Formula, Symmetry, System, Functional, Remark, Result, expt.
hcp nickel, -, -, r2SCAN meta-GGA, -, density of states within about 0.4 eV of the Fermi level 1.404 states/eV per atom; spin polarisation near the Fermi level -78.32 %; largest spin moment on one atom 0.719 μB, "Ni (Fm-3m): ordered moment = 0.6 μB (for Ni, reduced to saturation at 0 K)"
tantalum molybdenum aluminum nitride Ta₂MoAlN₂, #129, "neutral aluminum monovacancy, relative to the pure elements, supercell of 48 atoms", HSE06 hybrid DFT, doubtful: it includes the strain energy of another functional's geometry, formation energy -0.48 eV, -
Zr-Mo-Rh compound Zr₆MoRh, #139, "(100) facet, 4.6 Å thick", GGA-PBEsol, -, density of states within about 0.2 eV of the Fermi level 1.114 states/eV per atom, -
BaInBi4, F-43m, -, SCAN+rVV10, -, reflectance at 589 nm 64.28 %; refractive index at 589 nm 2.445; extinction coefficient at 589 nm 3.939; refractive index at 193 nm 0.575; extinction coefficient at 193 nm 1.835, -
calcium palladium arsenide Ca₂Pd₆As₃, #157, "neutral arsenic-on-palladium antisite (10-fold site), relative to the pure elements, supercell of 33 atoms", PET-OMat-S (machine-learned potential), -, formation energy 0.34 eV, -
Zr3Si5C8, P3m1, -, r2SCAN meta-GGA, -, lattice constant a 3.250 Å; lattice constant c 21.93 Å, -
Sc7Ga3N2, Cmmm, "neutral Ga vacancy (next to 2 Ga and 10 Sc), 24-atom cell", OFR2, -, density of states within about 0.4 eV of the Fermi level 0.601 states/eV per atom, -
vacancy-ordered double perovskite K2TiCl6, Fm-3m, "(111) surface, 16.9 Å film", r2SCAN meta-GGA, -, calculated band gap 2.44 eV, -